Simulation summary

rev-vdW-DF2 predicts that rhombohedral Mn₃Te₄ (R3̄m, no. 166) has a theoretical density of 7.146 g/cm³, a mean nearest-neighbour (NN) spacing of 2.553 Å, a unit-cell parameter a of 3.833 Å, a unit-cell parameter c of 36.99 Å and a mean Mn-site bond distance (CN = 6) of 2.531 Å.
revPBE gives In3AlO6 (Cm) (remark: doubtful: it includes the strain energy of another functional's geometry) a ΔH_f of -1.62 eV/atom.
In experiments on Mo2SbS2 (P21/m), a = 6.509, b = 3.182, c = 9.355 Å (powder X-ray diffraction, on the paper's own axes). DFT-PBE predicts that monoclinic Mo₂SbS₂ (P2₁/m, no. 11) (-3% [001] uniaxial strain) has a unit-cell parameter a of 6.631 Å, a lattice constant b of 3.221 Å, a unit-cell parameter c of 9.238 Å, a theoretical density of 6.594 g/cm³, a mean nearest-neighbour (NN) spacing of 2.465 Å and a shortest Mo–X distance (X in the first shell) of 2.362 Å.
DFT-PBEsol gives tetragonal lithium calcium germanate (I4̄2m, no. 121) (-1.5% isotropic strain within the (001) plane) an elastic strain energy of 2.671 meV per atom and an average in-plane normal stress (+ tensile, − compressive) of -2.483 GPa.
revTPSS predicts that monoclinic InGa₂Al₃P₆ (Pm, no. 6) has a calculated electronic band gap of 1.43 eV.
PET-MAD-S 1.6+D3(BJ) (machine-learned potential) gives In3GaSe2S2 (P3m1) (-1.5% biaxial strain in the (0001) plane) a volume per atom of 26.1 A^3/atom.
PET-OMat-S (machine-learned potential) gives monoclinic PdNi₃Ge₂Si₂ (Pm, no. 6) a B_0 of 141 GPa.
DFT (LDA) gives trigonal InGaPAs (P3m1, no. 156) a lowest optical phonon frequency at Γ (imaginary shown as negative) of 53.22 cm⁻¹.
vdW-DF-cx gives orthorhombic W₂MoVS₈ (Pmm2, no. 25) a N(E) within ~0.4 eV of E_F of 0.237 states/eV per atom.
DFT (r2SCAN) gives trigonal ordered Sc₀.₅In₀.₅N (P3m1, no. 156) a calculated electronic band gap of 1.83 eV.
DFT-PBEsol gives rhombohedral Zr₃N (R3̄c, no. 167) (-2.25% isotropic strain within the (0001) plane) a lowest optical phonon frequency at Γ (imaginary shown as negative) of 106.3 cm⁻¹.
PET-MAD-S 1.6 (machine-learned potential) gives tetragonal TiNiSi₂ (P4/mmm, no. 123) (+1.6% [001] uniaxial strain) an elastic strain energy of 2.150 meV per atom and a uniaxial stress (tension positive) of 3.505 GPa.
DFT (r2SCAN) predicts that MgCdZnO3 (P21) (-1.5% biaxial strain in the (001) plane) has a d_max from Mg to its first coordination shell of 1.980 Å and a lattice strain Δd/d_0 of the (001) planes of 2.301 %.
Experimentally, unstrained CoAl (cubic, Pm-3m) has a density of 6.04 g/cm³ (theoretical density). DFT-PBE gives CoAl (R-3m) (-0.5% biaxial strain in the (0001) plane) a unit-cell parameter a of 2.696 Å, a unit-cell parameter c of 24.55 Å, a theoretical density of 5.538 g/cm³, a mean nearest-neighbour (NN) spacing of 2.470 Å, a shortest Al–X distance (X in the first shell) of 2.502 Å and a d_max from Al to its first coordination shell of 2.852 Å.
DFT (r2SCAN) predicts that an isolated sheet of InSbSeTe₂ (remark: doubtful) has a conduction band minimum below the vacuum level of 5.20 eV.
HSE06@PBE gives monoclinic Ga₅AlN₆ (Cm, no. 8) (+1.5% isotropic strain within the (100) plane) a calculated smallest direct gap of 3.021 eV.
PBE+D3(BJ) gives rhombohedral KLiO₈I₂ (R3̄m, no. 166) (external pressure of 5 GPa) a volume per atom of 14.2 A^3/atom.
DFT (LDA) gives a sheet of SnSeTe (on the lattice of MoSeTe) a calculated electronic band gap of 0.00 eV.
DFT-PBE predicts that hexagonal ordered Zr₀.₅Ti₀.₅N (P6̄m2, no. 187) has a volume per atom of 11.2 A^3/atom.
DFT (LDA) gives rhombohedral Sn₂Si₃C₄Ge (R3m, no. 160) (+1% isotropic strain within the (0001) plane) a volume per atom of 14.1 A^3/atom.
Experimentally, unstrained C (diamond, Fd-3m) has a highest zone-centre phonon of 1332 cm⁻¹ (single crystal, T2g, Raman). DFT (LDA) predicts that 3R graphite (carbon) (+1% isotropic strain within the (0001) plane) (remark: without LO-TO splitting) has a highest Γ-point phonon frequency of 1539 cm⁻¹.
DFT-PBE predicts that an isolated sheet of GdYBr₆ (both in-plane lattice constants changed by -1%) has a net magnetization of 0.88 Bohr magnetons per atom.
DFT (r2SCAN) gives trigonal MnFe₂ (P3̄m1, no. 164) (-4.5% isotropic strain within the (0001) plane) a calculated electronic band gap of 0.00 eV.
DFT-PBEsol predicts that orthorhombic MgGeZn₂O₄ (Ima2, no. 46) has a theoretical density of 4.513 g/cm³, a mean nearest-neighbour (NN) spacing of 1.979 Å, a unit-cell parameter a of 6.577 Å, a lattice constant b of 7.932 Å, a unit-cell parameter c of 8.229 Å and a mean Ge-site bond distance (CN = 4) of 2.148 Å.